DFT results

Formula	Symmetry	System	lab value	Method	Remark	Result
TiMnF6	Fm-3m, cubic	-	-	r2SCAN meta-GGA	doubtful	average electron effective mass 3.50 mₑ
alpha-B	-	substitutional Fe dopant (6-fold site), substitution level 1/48	-	DFT-LDA	doubtful: it includes the strain energy of another functional's geometry	ΔE_sub 3.04 eV
Na2KP	Pmmn, orthorhombic	(010) slab, 9.6 Å slab	-	r2SCAN+D3(BJ)	-	EA 1.86 eV
zircon-type CrTmO4	-	-	volume 12.74 Å³/atom (diffraction)	r2SCAN meta-GGA	doubtful	volume per atom 12.9 Å³/atom